Calculated properties

monoclinic InMg$_{3}$Zn$_{4}$La$_{4}$ (#6); PET-OMat-S (machine-learned potential); lowest optical phonon at the zone centre (negative if imaginary): 44.03 cm⁻¹
trigonal ordered Hg$_{0.75}$Zn$_{0.25}$S$_{0.5}$Te$_{0.5}$ (#156), -2.4% equibiaxial strain in (0001); r²SCAN; energy relative to the unstrained cell: 9.211 meV/atom; mean in-plane stress, positive in tension: -2.136 GPa
tetragonal Bi$_{3}$AgAs$_{2}$Te$_{2}$ (#115); GGA-PBEsol; volume: 35.2 Å³ per atom
tetragonal YMg$_{4}$Eu$_{3}$ (#123); HSE; elastic constant C13: 19.27 GPa; elastic constant C33: 33.74 GPa; elastic constant C44: 25.03 GPa; largest spin moment on one atom: 7.133 μB; Poisson's ratio (Hill average): 0.235
ScZrBi (P4/nmm); r²SCAN; computed band gap: 0.00 eV
tetragonal Pt$_{3}$Sc$_{2}$Ca (#123), uniaxial ε_[001] = +3%, ε$_{⊥}$ = 0; MACE-MPA-0 (machine-learned potential); energy relative to the unstrained cell: 7.878 meV/atom; uniaxial stress, positive in tension: 4.272 GPa
monoclinic ordered Sc$_{0.5}$Al$_{0.25}$Ga$_{0.25}$N (#6), at p = 10 GPa; r²SCAN; computed smallest direct gap: 2.256 eV
cubic GaNiRhLi (#216); r²SCAN; bulk modulus: 156 GPa
4H-Ag (P63/mmc), +2% uniaxial strain along [11-20]; SCAN; volume: 17.0 Å³ per atom [expt.: unstrained Ag (P63/mmc): volume = 18.04 Å³/atom (diffraction)]
orthorhombic ordered Sn$_{0.5}$Si$_{0.5}$O$_{2}$ (#47); GGA-PBEsol; density: 5.750 g/cm³; mean distance to the nearest neighbour: 1.879 Å; lattice constant a: 2.955 Å; lattice constant b: 6.364 Å; lattice constant c: 6.474 Å; mean distance from the Sn site to its 6 nearest neighbours: 2.002 Å
tetragonal Mn$_{2}$Ni$_{5}$Sb (#139); SevenNet-0 (machine-learned potential) (remark: doubtful: it relaxed to a cell whose proportions differ from the given one's by over 8%); volume: 12.6 Å³ per atom
tetragonal Ag$_{2}$MgGeTe$_{4}$ (#121); HSE; energy of formation: -0.37 eV per atom